defect chalcopyrite HgGa2Se4 [I-4] | PBEsol+D3(BJ) | volume per atom: 24.1 Å^3/atom
Ba2SrO3 [Immm], Imm2 order | SevenNet-0 (machine-learned potential) | volume per atom: 20.6 Å^3/atom
monoclinic Pt1 Rh6 [C2/m], uniaxially strained by +1.6% along [010] | GFN1-xTB (tight binding) | volume per atom: 14.9 Å^3/atom
tetragonal Al2 Zr3 [P4/mbm], at 10 gigapascals | MACE-MPA-0 (machine-learned potential) | volume per atom: 18.8 Å^3/atom
monoclinic Ag1 F6 S16 Sb1 [C2/c], at 1.5 gigapascals | PET-OMAD-S+D3(BJ) (machine-learned potential) | volume per atom: 18.4 Å^3/atom; vs experiment: Ag1 F6 S16 Sb1 (C2/c) at ambient pressure: volume = 21.92 Å³/atom (diffraction)
trigonal S2 Se2 Te2 Zr3 [P3m1] | r2SCAN+D3(BJ) | volume per atom: 26.8 Å^3/atom
LaIr2SnSi [I4mm] | PET-OMat-S (machine-learned potential) | volume per atom: 20.0 Å^3/atom
monoclinic Cu3 Ir1 [C2/m] | SevenNet-0 (machine-learned potential) | volume per atom: 12.6 Å^3/atom
CaScIn6 [P4/mmm] | N12 | volume per atom: 23.4 Å^3/atom
orthorhombic Au3 Bi1 Co2 In2 [Pmm2], at 12 gigapascals | DFT-PBEsol | volume per atom: 16.4 Å^3/atom
orthorhombic Ir1 Si1 Ti1 [Pnma] | DFT-PBEsol | volume per atom: 14.3 Å^3/atom
tetragonal SrTiO3 [I4/mcm] | WC | volume per atom: 11.8 Å^3/atom; vs experiment: volume = 11.84 Å³/atom (diffraction)
hexagonal C2 Hf1 Zr1 [P6₃/mmc] | DFT (r2SCAN) | volume per atom: 12.8 Å^3/atom
Ti3GaC [Pm-3m], +1.5% biaxial strain in the (001) plane | r2SCAN-L | volume per atom: 14.6 Å^3/atom
monoclinic Ag2 Cd1 Ge1 S1 Se3 [Cm] | DFT-PBEsol | volume per atom: 24.8 Å^3/atom
AlBNP [C2/m], at 10 GPa | DFT (LDA) | volume per atom: 11.5 Å^3/atom
tetragonal Ag2 Au2 Cu1 [I4mm] | DFT (r2SCAN) | volume per atom: 16.2 Å^3/atom
Hf6MnAsP [P-6], no spin | DFT-PBEsol | volume per atom: 17.8 Å^3/atom
RuNiF6 [R-3] | MS-PBEl | volume per atom: 13.2 Å^3/atom
monoclinic Co2 Hf4 Ni1 Pt1 [Pm] | DFT (r2SCAN) | volume per atom: 16.4 Å^3/atom
2H-gallium(II) sulfide | rev-vdW-DF2 | volume per atom: 21.7 Å^3/atom; vs experiment: volume = 21.57 Å³/atom (diffraction)
rhombohedral Co1 F6 Ga1 [R3̄], at 5 gigapascals | DFT (r2SCAN) | volume per atom: 10.6 Å^3/atom
monoclinic Ga2 S1 Se1 Te1 [Cm] | DFT (LDA) | volume per atom: 24.7 Å^3/atom
Sr4CuAuBi2 [P4/mmm] | hybrid DFT (HSE06) | volume per atom: 31.8 Å^3/atom
PdSiS [Pca21] | MACE-MPA-0 (machine-learned potential) | volume per atom: 16.8 Å^3/atom
cubic Au2 Cu1 Sn1 [Fm3̄m], at 2 gigapascals | PET-OMat-S (machine-learned potential) | volume per atom: 17.9 Å^3/atom
tetragonal Ag1 Hf1 Ti1 [P4/nmm] | DFT (r2SCAN) | volume per atom: 18.7 Å^3/atom
PdSn3P4 [Amm2] | SevenNet-l3i5 (machine-learned potential) | volume per atom: 24.6 Å^3/atom
tetragonal Si1 Ta3 [I4̄] | DFT (r2SCAN) | volume per atom: 16.8 Å^3/atom
tetragonal Cu1 In1 S1 Se1 [P4̄] | DFT (r2SCAN) | volume per atom: 22.8 Å^3/atom
tetragonal Sn1 Ti6 Zn1 [P4/mmm], uniaxially strained by -2% along [001] | DFT (r2SCAN) | volume per atom: 16.9 Å^3/atom
HfZrTiSe6 [Cm], +2% uniaxial strain along [100] | rev-vdW-DF2 | volume per atom: 24.1 Å^3/atom